Calculated properties

Calculations on AsNO [Cc] (constrained to the PNO lattice) with HSE06 yield a computed direct band gap of 5.340 eV.
With PBEsol, we obtain for BN [Fm-3m] a computed direct band gap of 5.871 eV. Measurements on BN (hexagonal (layered), P63/mmc) find a smallest direct gap of 6.42 eV (film, 300 K, photocurrent excitation spectroscopy).
Calculations on Ba₃OS₂ [P3̄m1] with HSE06 yield a computed direct band gap of 3.202 eV.
With PBE0, we obtain for hexagonal LiO [P6₃/mmc] (shear strain of +1.5% between the [0001] and [112̄0] directions) a computed direct band gap of 5.127 eV. When unstrained LiO (P63/mmc) is measured, the optical gap is 3.0 eV (powder, 295 K, UV/Vis diffuse reflectance).